DFT results

| Compound | Symmetry | System | Method | Atomic volume [Å^3/atom] | observed |
|---|---|---|---|---|---|
| hcp Li | P63/mmc | - | MEAM (force field) | 21.3 | volume 21.34 Å³/atom (78 K, diffraction) |
| Cu2FeSnS4 | I-42m | +3% uniaxial strain along [110] | LDA | 18.8 | unstrained Cu2FeSnS4 (I-42m): volume 19.91 Å³/atom (diffraction) |
| KBC7 | Amm2 | - | PBEsol | 13.0 | - |
| Pb4Zr2Sb2O13 | Imm2 | -1.2% uniaxial strain along [100] | r2SCAN | 14.5 | - |